First-principles data

## BiTe [R-3m]
GGA-PBE results
remark: doubtful: it includes the strain energy of another functional's geometry
energy relative to the P-3m1 structure: 124.6 meV/atom

## SnSiO4 [Cmmm], +1% (010) biaxial strain
HSE06@PBE results
calculated band gap: 3.77 eV

## CdAlS2Cl [P2/m], at 3 GPa
SevenNet-l3i5 (machine-learned potential) results
volume: 21.9 Å³/atom

## Rb2MnTe2 [Ibam], -0.75% (001) biaxial strain
GGA-PBE results
volume: 40.5 Å³/atom
measured: unstrained Rb2MnTe2 (Ibam): volume 39.08 Å³/atom (diffraction)

## In5GaTe2Se4, freestanding sheet, biaxial strain ε_∥ = +3%
revPBE results
hole mass (harmonic mean over directions): 2.353 m_e

## ZrSi3C2Ge2 [R3m]
r2SCAN meta-GGA results
remark: doubtful: it includes the strain energy of another functional's geometry
energy of formation: 0.14 eV/atom

## In3GaNAs3 [Pmm2]
r2SCAN meta-GGA results
volume: 23.3 Å³/atom

## 2H-MoTe2, 1.5 GPa
r2SCAN+rVV10 results
remark: without LO-TO splitting
top optical phonon: 296 cm-1
measured: MoTe2 (P63/mmc) at ambient pressure: highest zone-centre phonon 290 cm⁻¹ (micro-Raman)

## rock-salt HfC [Fm-3m]
vdW-DF2 results
volume: 13.2 Å³/atom

## GaAlP2 [R3m]
PET-OMat-S (machine-learned potential) results
remark: without LO-TO splitting
top optical phonon: 441 cm-1

## Y6ScInN8 [C2/m], +2% (001) biaxial strain
GGA-PBEsol results
mean electron mass: 0.31 m_e

## TiAl3 [Pm-3m], at the lattice parameters of HfAl3
r2SCAN meta-GGA results
remark: doubtful
mean Fermi velocity: 5.137 10⁵ m/s

## MgGeN2 [P3m1], uniaxial strain ε = +3% along [0001]
GW (G0W0 from PBE) results
calculated band gap: 1.27 eV
measured: MgGeN2 (Pna21): band gap 4.28 eV (film, optical transmittance)

## tetragonal HfO2
revPBE results
calculated band gap: 4.83 eV
measured: HfO2 (phase not stated): band gap 6.0 eV

## Sr2MnSbO6 [I4/mmm]
PBE+U results
volume: 13.0 Å³/atom

## W3TeO12 [Amm2]
LAK results
calculated band gap: 1.93 eV